Computed values

copper manganese oxide CuMn7O12 [P1]
functional: DFT-r2SCAN
calculated density: 5.38 g/cm3
decomposition energy (negative if stable): 31 meV per atom
cohesive energy: 4.95 eV atom⁻¹
electronic DOS g(E_F): 0.32 per eV per atom

rhodium iridium oxide RhIrO4 [P21/c]
functional: PBEsol, at 300 K with vibrations
atomic volume at 300 K with phonon contributions (PBEsol): 10.47 Å³ per atom

K2CrMoO2F4 [C2/m]
functional: DFT-PBE
calculated density: 3.72 g/cm3
decomposition energy (negative if stable): 270 meV per atom
cohesive energy: 4.52 eV atom⁻¹

Li2SiF6 [P31c]
functional: DFT-HSE06
computed E_g (direct): 10.69 eV
calculated density: 2.77 g/cm3
decomposition energy (negative if stable): 35 meV per atom
experiment: Li2SiF6 (hexagonal, P321): density 2.8 g/cm³

lithium indium fluoride LiInF4 [Pbcn]
functional: DFT-r2SCAN
calculated density: 4.75 g/cm3
decomposition energy (negative if stable): -23 meV per atom
cohesive energy: 4.20 eV atom⁻¹

sodium manganese oxide NaMn4O8 [C2/m]
functional: DFT-r2SCAN
calculated density: 4.66 g/cm3
cohesive energy: 4.82 eV atom⁻¹
electronic DOS g(E_F): 0.12 per eV per atom

thorium titanium oxide ThTiO4 [I41/amd], temperature: 1200
functional: PET-MAD corrected by r2SCAN, by classical dynamics at 300 K
linear thermal expansivity at 300 K by molecular dynamics using an interatomic potential corrected by density functional theory: 3.8 ×10⁻⁶ K⁻¹

Li11Mn2Rh4Ir3O20 [P-1]
functional: r2SCAN+U
heat of formation: -1.64 eV atom⁻¹

LiMgPO4 [R3], start: r²SCAN
functional: GW (G₀W₀@r2SCAN)
computed E_g: 8.87 eV

cadmium thorium bromide CdThBr6 [P-31c]
functional: DFT-r2SCAN
magnetic moment per atom: 0.00 Bohr magnetons per atom

K2NaIF2 [P21/m]
functional: DFT-r2SCAN
mean atomic volume: 25.9 Å³ per atom

copper indium sulfide Cu2InS3 [Cc]
functional: r2SCAN+rVV10
heat of formation: -0.53 eV atom⁻¹

LiMnO4·3H2O [P63mc]
functional: r2SCAN+rVV10
calculated density: 2.28 g/cm3
decomposition energy (negative if stable): 43 meV per atom
cohesive energy: 3.87 eV atom⁻¹
experiment: density 2.06 g/cm³ (hexagonal, 298 K)

potassium iron chloride KFeCl4 [F-43m]
functional: r2SCAN+rVV10
mean atomic volume: 73.4 Å³ per atom
experiment: KFeCl4 (P21): volume 29.37 Å³/atom (293 K, diffraction)

Bi2NpO6Cl [P-3m1]
functional: r2SCAN+rVV10
mean atomic volume: 23.1 Å³ per atom

lanthanum platinum oxide La2PtO4 [I4/mmm]
functional: DFT-HSE06
computed E_g (direct): 2.41 eV
calculated density: 8.58 g/cm3
decomposition energy (negative if stable): 70 meV per atom

Li-Pt compound LiPt2 [P63/mmc]
functional: DFT-r2SCAN
bulk modulus K: 146 GPa

silver gold iodide AgAuI4 [P21/c]
functional: HSE06+D3
computed E_g: 0.60 eV

cubic PbMnO3
functional: r2SCAN+rVV10
mean atomic volume: 11.1 Å³ per atom

UV2O6 [P-31m]
functional: r2SCAN+U
calculated density: 7.04 g/cm3
decomposition energy (negative if stable): 63 meV per atom

rubidium copper magnesium sulfide RbCuMgS2 [I-4m2]
functional: DFT-r2SCAN
mean atomic volume: 22.2 Å³ per atom

Rb2In2H3 [C2/m], start: r²SCAN
functional: GW (G₀W₀@r2SCAN)
computed E_g: 1.24 eV

Gd-Ni-Pb compound GdNiPb [Pnma]
functional: DFT-r2SCAN
bulk modulus K: 88 GPa

LiNiAs [P63/mmc]
functional: DFT-r2SCAN
heat of formation: -0.47 eV atom⁻¹